Simulation summary

Crystal; Space group; Case; Functional; Remark; Result; measured
ZnSnO3; R32; -; SevenNet-l3i5 (machine-learned potential); without LO-TO splitting; top optical phonon 621 cm-1; -
ordered Ga0.75Al0.25N; P-43m, cubic; +1.6% isotropic strain within the (001) plane; DFT-PBEsol; -; volume 11.3 Å³/atom; -
Ga4NP2Sb; P-4m2, tetragonal; -; PET-OMAD-S (machine-learned potential); -; volume 19.3 Å³/atom; -
CSi2O6; C2; -; DFT-PBEsol; -; mean electron mass 0.53 m_e; -
InCu2AuSn2; I4mm; on the lattice of AgCu2AuSn2; DFT-PBEsol; -; density of states within about 0.2 eV of the Fermi level 0.314 states/eV per atom; -
Mg2GePBr3; P4/mmm, tetragonal; -; PET-OMAD-S (machine-learned potential); -; volume 22.9 Å³/atom; -
ZrTiCoSi2; I-4m2; -; DFT-PBE; -; volume 15.4 Å³/atom; -
ordered W0.75Mo0.25C; Amm2, orthorhombic; ε = +2.25% along [100], all other strain components zero; MACE-MPA-0 (machine-learned potential); -; "energy relative to the unstrained cell 11.59 meV/atom; uniaxial stress, positive in tension 15.68 GPa"; -
Sn3ZrS6Te2; Cm, monoclinic; +3.6% isotropic strain within the (001) plane; DFT-PBE; -; "lattice constant a 13.65 Å; lattice constant b 8.420 Å; lattice constant c 7.247 Å; density 4.254 g/cm³; mean distance to the nearest neighbour 2.630 Å; shortest distance from Zr to its first shell of neighbours 2.521 Å"; -
SnZnO2; P4mm, tetragonal; -; DFT (LDA); doubtful; mean electron mass 0.34 m_e; -
tantalum disulphide; -; atomically thin sheet, +0.75% in-plane biaxial strain; DFT-PBEsol; without LO-TO splitting; top optical phonon 372 cm-1; -
B1 strontium monoselenide; -; -; DFT (LDA); -; volume 28.9 Å³/atom; volume = 30.23 Å³/atom (diffraction)
gallium monoselenide; -; atomically thin sheet, uniaxial strain of +1.5% parallel to the shortest primitive vector; HSE06@PBE; -; ionization energy 6.21 eV; -
ordered MoS1.25Se0.75; Pm, monoclinic; Pm configuration, 55% heteroatomic pairs; DFT-HSE06; -; computed smallest direct gap 1.737 eV; -
tin(II) oxide; Pmn2_1, orthorhombic; -1% axial strain in the [001] direction; PBE+D3(BJ); -; mean electron mass 0.31 m_e; -
Al9Pt2Ca; P6/mmm, hexagonal; +2% isotropic strain within the (0001) plane; DFT-PBE; -; strain normal to the (0001) plane -2.884 %; -
Mg2ZnS3; P3m1; -; DFT-PBE; -; computed band gap 2.53 eV; -
ordered ZnSi0.5Ge0.5As2; Pc, monoclinic; -; DFT-PBEsol; -; hole mass (harmonic mean over directions) 0.125 m_e; -
Sr3SeTe2; P-6m2; -; DFT-r2SCAN; -; volume 35.7 Å³/atom; -
GaInS3; Cm, monoclinic; -; DFT (LDA); -; volume 20.4 Å³/atom; -
Ga2Pd2Ce; P4/nmm, tetragonal; +0.75% isotropic strain within the (110) plane; DFT-PBEsol; doubtful: the average over energy may be far from the value at the Fermi level itself, and can even change the other way; density of states within about 0.2 eV of the Fermi level 1.605 states/eV per atom; -
SnHgS2; P-6m2; -; vdW-DF2; -; energy of formation -0.30 eV/atom; -
MgSi2; P-3m1, trigonal; -; WC; -; lowest optical phonon at the zone centre (negative if imaginary) 137.7 cm⁻¹; -
AlBiSc2O6; R3, rhombohedral; -; DFT (LDA); -; hole mass (harmonic mean over directions) 5.834 m_e; -
ordered Na0.5Li1.5CO3; C2/m, monoclinic; P = 12 GPa; DFT-PBE; -; mean electron mass 1.78 m_e; -
ordered CoGe0.5Si0.5; Pmn2_1, orthorhombic; -; PET-OMat-S (machine-learned potential); -; energy of formation -0.35 eV/atom; -
Tl15Gd2Ge2; R-3m, rhombohedral; -; PBE+U; -; energy of formation 0.10 eV/atom; -
germanium carbide; P3m1, trigonal; -; DFT-r2SCAN; -; "lowest optical phonon at the zone centre (negative if imaginary) 59.17 cm⁻¹; mean electronic relative permittivity 7.586; long-wavelength refractive index (mean over directions) 2.754; birefringence (extraordinary less ordinary index) 0.035"; -
layered perovskite Sr2MoO4; I4/mmm; +2.4% uniaxial strain along [100]; PET-OMat-S (machine-learned potential); -; volume 15.0 Å³/atom; -
AgAu2Sn; F-43m; -; PET-OMAD-S (machine-learned potential); -; "elastic constant C11 96.07 GPa; elastic constant C12 114.9 GPa; elastic constant C44 24.10 GPa"; -
Sc2AlGaO6; Cm; +2.4% biaxial strain in the (010) plane, other dimensions held; optB88-vdW; doubtful; hole mass (harmonic mean over directions) 4.195 m_e; -
CuNi3; Pmmm, orthorhombic; -; DFT-PBE; -; energy of formation 0.03 eV/atom; -